| compound | symmetry | functional | average volume per atom [Å³/atom] | observed |
|---|---|---|---|---|
| monoclinic CrCaF5 | C2/c | SevenNet-0+D3(BJ) (machine-learned potential) | 14.6 | volume 14.11 Å³/atom (diffraction) |